When HgAlSiSb3 in Pm, monoclinic is calculated with r2SCAN+rVV10, the density is 6.21 g/cm³, the energy above competing phases is 55 meV/atom, the cohesive energy is 2.97 eV/atom and the states at Fermi level is 0.14 per eV per atom. We ran r²SCAN on NaWSi2 in C2/m, monoclinic and found that its volume is 18.6 Å³/atom. When PbReO3 in Imma is calculated with HSE, the calculated band gap is 1.72 eV. When SiS in Pmna is calculated with r2SCAN+rVV10, the volume is 22.5 Å³/atom. When the (021) surface plane of Sc2ZrO in Cmmm, orthorhombic is calculated with r²SCAN, the work function is 3.17 eV. When LaHfAsO6 in P312, trigonal is calculated with r2SCAN+rVV10, the formation energy is -2.90 eV/atom. When Co5AlSi2 in Immm, orthorhombic (double counting: fixed, bands: pbesol, kelvin: 600) is calculated with PBEsol+DMFT at 600 K with a fixed double counting, paramagnetic, the paramagnet's gap by DMFT is 0.0 eV, the mass enhancement by DMFT is 2.10, the electronic heat capacity coefficient γ by DMFT, per formula unit is 56.1 mJ/(mol K²), the paramagnet's largest lasting local moment along one axis by DMFT is 0.71 μB and the largest instantaneous local moment along one axis by DMFT is 1.54 μB. When NiPt in Pmma, orthorhombic (nonmagnetic calculation) is calculated with r²SCAN, the density is 16.27 g/cm³, the cohesive energy is 5.19 eV/atom and the states at Fermi level is 1.429 per eV per atom. We ran r²SCAN on Sr2Al6O11 in Pnnm, orthorhombic and found that its volume is 11.8 Å³/atom. Measurements on Sr2Al6O11 (Pnnm) find a volume of 11.84 Å³/atom (diffraction). When AlB3C3 in P6322, hexagonal is calculated with a learned potential, on a structure that the potential relaxed and DFT didn't, the volume by a learned potential, on a structure that it relaxed and DFT didn't is 8.74 Å³ per atom, the formation energy by a learned potential, on a structure that it relaxed and DFT didn't is -0.042 eV per atom and the energy above rivals by a learned potential, on a structure that it relaxed and DFT didn't is 107 meV per atom. We ran r²SCAN on Cu4Ti3S6 in P21/m, monoclinic and found that its calculated band gap is 0.00 eV. We ran r2SCAN+U on Fr2BiCu3F11 in Cm, monoclinic and found that its volume is 17.0 Å³/atom. We ran r2SCAN+rVV10 on MgIrAs2Se6 in P21, monoclinic and found that its volume is 23.3 Å³/atom. When Mn2CoGa in Cmcm, orthorhombic is calculated with r²SCAN, the net magnetic moment is 2.12 μB/atom. When Mn2CoGa (F-43m) is measured, the saturation moment per atom is 0.5125 μB (polycrystal, 5 K, SQUID VSM magnetisation). When MgTi3N in Pm-3m, cubic is calculated with r2SCAN+DMFT at 600 K with a fixed double counting, paramagnetic, the paramagnet's gap by DMFT is 0.0 eV, the mass enhancement by DMFT is 1.20, the largest instantaneous local moment along one axis by DMFT is 1.62 μB and the paramagnet's largest lasting local moment along one axis by DMFT is 0.13 μB. When La2V2Ge3 in Cmcm, orthorhombic is calculated with r²SCAN, the largest atomic moment is 1.76 μB, the magnetisation is 0.00 T and the size of the spin polarisation at Fermi level is 0.00 %. When TaC2O6 in P1, triclinic is calculated with r2SCAN+rVV10, the density is 4.35 g/cm³, the energy above competing phases is 69 meV/atom and the cohesive energy is 6.50 eV/atom. When the (001) surface of CuRh(SO4)2 in C2/m is calculated with r²SCAN, the surface energy is 0.50 J/m2. We ran r2SCAN+rVV10 on ZrMoO5 in P21/c, monoclinic and found that its calculated band gap is 3.23 eV. We ran r2SCAN+rVV10 on Sc3AsO6 in P21/c, monoclinic and found that its formation energy is -3.15 eV/atom. When Cu2SiO4 in P42/mcm is calculated with r2SCAN+U, the bulk modulus is 119 GPa. We ran r2SCAN+U on anatase hafnium oxide in I41/amd, tetragonal and found that its volume is 14.0 Å³/atom. As measured, HfO2 (P21/c) has a volume of 11.53 Å³/atom (diffraction). When CaY3Co4C4 in P-42m, tetragonal (double counting: fixed, bands: r2scan, kelvin: 600) is calculated with r2SCAN+DMFT at 600 K with a fixed double counting, the magnetic ions' share of the states at the poorer edge of the gap by DMFT, taken as 0 if there is no gap or a wide band sets it is 0.00 %. We ran r²SCAN on AlGe in Cmcm, orthorhombic and found that its density is 3.98 g/cm³, its cohesive energy is 3.64 eV/atom and its states at Fermi level is 0.31 per eV per atom.